With DFT-PBE, we obtain for InSb (indium antimonide) (space group P4/mmm) a bulk modulus of 45 GPa. In experiments on InSb (F-43m), the bulk modulus is 46.6 GPa (293 K).
Calculations on TiRuRhAl (space group P4mm) with PET-MAD-S 1.6 (machine-learned potential) yield a bulk modulus of 183 GPa.
With MACE-MPA-0 (machine-learned potential), we obtain for SnSiGeO6 (space group P1) a bulk modulus of 30 GPa.
Calculations on LiYHfZr (space group P3m1) with PET-OMat-S (machine-learned potential) yield a bulk modulus of 41 GPa.
Calculations on Cs2AgGaCl6 (space group P-3m1) with DFT (LDA) yield a bulk modulus of 19 GPa.
With DFT-PBEsol, we obtain for Ge2SnSiO8 (space group P1) a bulk modulus of 25 GPa.
Calculations on CsKSnCl6 (space group F-43m) with MACE-MPA-0 (machine-learned potential) yield a bulk modulus of 7 GPa.
With DFT-PBEsol, we obtain for AlN (aluminum nitride) (space group F-43m) a bulk modulus of 200 GPa. In experiments on AlN (wurtzite, P63mc), the bulk modulus is 220 GPa.
With SevenNet-0 (machine-learned potential), we obtain for TiIrO4 (space group Cmmm) a bulk modulus of 221 GPa.
With DFT-PBEsol, we obtain for Zr4CN3 (space group C2/m) a bulk modulus of 262 GPa.
Calculations on Al3GaP2As2 (space group Pm) with PET-OMAD-S (machine-learned potential) yield a bulk modulus of 74 GPa.
Calculations on Al5In3P4As4 (space group P1) with PET-OMAD-S+D3(BJ) (machine-learned potential) yield a bulk modulus of 74 GPa.
With MACE-MPA-0 (machine-learned potential), we obtain for LaY7O8H8 (space group P4mm) a bulk modulus of 113 GPa.
With MACE-MPA-0 (machine-learned potential), we obtain for In3GaAl2N6 (space group Cm) a bulk modulus of 136 GPa.
With DFT (r2SCAN), we obtain for TaNbC2 (space group P4/mmm) a bulk modulus of 325 GPa.
Calculations on Hf2N2S (space group P6_3/mmc) with PET-OMAD-S (machine-learned potential) yield a bulk modulus of 175 GPa.
Calculations on CaHfS3 (calcium hafnium sulfide) (space group R32) with PET-MAD-S 1.6+D3(BJ) (machine-learned potential) yield a bulk modulus of 76 GPa.
With DFT (r2SCAN), we obtain for GaAl2AsP2 (space group Imm2) a bulk modulus of 85 GPa.
Calculations on Sb3Al2GaP2As4 (space group Cm) with MACE-MPA-0 (machine-learned potential) yield a bulk modulus of 53 GPa.
Calculations on MgZn (space group Pmma) with DFT-PBE yield a bulk modulus of 49 GPa.
With CHGNet 0.3.0 (machine-learned potential), we obtain for NiHfO3 (space group R-3) a bulk modulus of 136 GPa.
With GFN1-xTB (tight binding), we obtain for MgZnGa4O8 (space group F-43m) a bulk modulus of 96 GPa.
Calculations on Ta2NbGe6 (space group C222) with MACE-MPA-0 (machine-learned potential) yield a bulk modulus of 185 GPa.
With DFT-PBEsol, we obtain for Sn3Ge5 (space group P-43m) a bulk modulus of 55 GPa.
With PET-OMAD-S (machine-learned potential), we obtain for InGaNAs (space group P3m1) a bulk modulus of 88 GPa.
With rVV10+SOC, we obtain for Pb2SeS (space group P4/mmm) a bulk modulus of 51 GPa.
With PET-OMAD-S (machine-learned potential), we obtain for cubic tin dioxide (space group Pa-3) a bulk modulus of 203 GPa. When it is measured, the bulk modulus is 307 GPa (powder, diamond-anvil X-ray diffraction).
Calculations on FeCu (space group P4/mmm) with EAM (force field) yield a bulk modulus of 122 GPa.
Calculations on MgZnCl4 (space group P2/m) with PBE+D3(BJ) yield a bulk modulus of 24 GPa.
Calculations on Ge2SiCN4O2 (space group P1) with SevenNet-l3i5 (machine-learned potential) yield a bulk modulus of 106 GPa.
With MACE-MPA-0 (machine-learned potential), we obtain for PdNi (space group P-3m1) a bulk modulus of 165 GPa.
Calculations on Al2PSb (space group C2) with DFT-PBE yield a bulk modulus of 63 GPa.